Compound	Symmetry	Case	Theory	Remark	Result	measured
MgMn3Se3Te	P3m1	-	MACE-MPA-0 (machine-learned potential)	not the ground state	lowest zone-center optical phonon frequency (negative if imaginary) 31.45 cm⁻¹	-
N3Y4	I4/mmm	-	SevenNet-0 (machine-learned potential)	-	formation energy -1.42 eV atom⁻¹	-
CoFe2	P-3m1	under biaxial strain of +1.5% in the (0001) plane	HSE06 hybrid DFT	-	computed band-gap energy 0.00 eV	-
Hf2In	P63/mmc	-	HSE06 hybrid DFT	-	DOS within ~0.4 eV of E_F 0.739 states/eV per atom; G_Hill 54.21 GPa; Young's modulus E in the Hill approximation 140.1 GPa; elastic constant C11 191.4 GPa; elastic constant C12 113.1 GPa; elastic constant C13 43.15 GPa	-
AuAsTe4	C2/m	at 6 GPa	DFT (PBEsol)	-	atomic volume 24.3 A^3/atom	-
InSb-I	-	-	HISS	-	atomic volume 34.4 A^3/atom	volume = 33.85 Å³/atom (diffraction)
AsIPb2	R-3m	-	r2SCAN meta-GGA	without LO-TO splitting	maximum zone-center phonon frequency (no LO-TO splitting) 137 cm⁻¹	-
GaP4Sb3	P3m1	-	DFT-LDA	doubtful: it relaxed to a cell whose proportions differ from the given one's by over 8%	computed band-gap energy 0.00 eV	-
Mg6AlSn	Amm2	-	DFT-LDA	-	atomic volume 21.5 A^3/atom	-
AlO6Sr2Ta	Fm-3m	keeping the Ba2AlTaO6 lattice	DD-r2SCANH	-	computed lowest direct band-gap energy E_dir 6.146 eV	-
Sc2IrNi3	R-3m	-	HSE06 hybrid DFT	-	DOS within ~0.2 eV of E_F 0.569 states/eV per atom; G_Hill 59.66 GPa; Young's modulus E in the Hill approximation 160.4 GPa; elastic constant C11 260.4 GPa; elastic constant C12 141.5 GPa; elastic constant C13 119.6 GPa	-
Lu2CN2O2	P63/mmc	-	DFT (PBEsol)	-	elastic constant C33 269.2 GPa; elastic constant C44 11.21 GPa; Voigt-Reuss-Hill Poisson ratio ν_VRH 0.398	-
PPt3Y	P4mm	under biaxial strain of -1% in the (001) plane	r2SCAN+SOC	-	DOS within ~0.2 eV of E_F 0.414 states/eV per atom; elastic strain energy 3.180 meV/atom; mean in-plane normal stress in the tension-positive convention -3.054 GPa	-
Ag3AuInLa	R3m	-	DFT (PBEsol)	-	formation energy -0.36 eV atom⁻¹	-
PdF4	Fdd2	+2.4% biaxial strain in the (001) plane	r2SCAN+D3(BJ)-ATM	-	elastic strain energy 4.539 meV/atom; mean in-plane normal stress in the tension-positive convention 2.478 GPa	-
CsNO3	R3m	-	DFT (PBEsol)	-	ρ 3.162 g/cm³; mean nearest-neighbour distance 1.631 Å; a 5.858 Å; Cs-site bond length averaged over the 9 nearest neighbours 3.158 Å	CsNO3 (P31): density = 3.66 g/cm³ (298 K)